We ran LDA on BeZnSi₂Sb₃P (P1) and found that its calculated smallest direct gap is 0.748 eV.
We ran HSE on CsBaN3O6 (R3) (remark: doubtful) and found that its electron effective mass is 7.97 m_e.
We ran MACE-MPA-0 (machine-learned potential) on KAg₂SbSe₄ (I4̄2m) (ε_biax = +0.5% in the (100) plane) and found that its energy relative to the unstrained cell is -0.015 meV/atom and its mean in-plane stress, positive in tension is 0.034 GPa.
When TaSe₂ (R3̄m) ((0001) in-plane biaxial strain of +3%, no out-of-plane cell relaxation) is calculated with LDA+SOC, the density of states within about 0.2 eV of the Fermi level is 0.669 states/eV per atom and the mean Fermi velocity is 4.098 10⁵ m/s.
We ran TM on Cs2Na2TiTe4 (C222) (remark: doubtful) and found that its electron effective mass is 4.91 m_e.
We ran r²SCAN on Mg2Cd3SSe4 (R3m) (-1.5% biaxial strain in the (0001) plane) and found that its strain normal to the (0001) plane is 1.261 %.
When HfPdAgAl (F-43m) is calculated with GAM, the volume is 17.4 Å³/atom.
We ran LDA on BaAu (P6₃/mmc) (with the lattice vectors of BaIr) and found that its density of states within about 0.2 eV of the Fermi level is 0.760 states/eV per atom and its mean Fermi velocity is 4.241 10⁵ m/s.
When In2Al3As3P2 (Imm2) is calculated with GGA-PBEsol, the hole mass (harmonic mean over directions) is 0.203 m_e, the shear modulus (Hill average) is 35.73 GPa, the Young's modulus (Hill average) is 91.64 GPa, the Poisson's ratio (Hill average) is 0.282 and the Vickers hardness (empirical estimate) is 5.395 GPa.
We ran r²SCAN on Ba₂LuAgO₄ (P4/mmm) and found that its electron effective mass is 1.28 m_e.
We ran LDA on ZnIn₂Se₄ (P4̄2m) and found that its formation energy is -0.55 eV/atom.
When thiogallate-type CdAl₂Se₄ is calculated with r²SCAN, the volume is 26.1 Å³/atom. Experimentally, it has a volume of 25.20 Å³/atom (diffraction).